| Crystal | Symmetry | Theory | Result | experiment |
|---|---|---|---|---|
| YBCO (Ba2YCu3O7) | - | LDA | magnetic moment 0.00 μB/atom | - |
| GdPt | Pnma | rVV10 | formation energy -1.25 eV/atom | formation enthalpy -218.6 kJ/mol (powder, direct synthesis calorimetry) |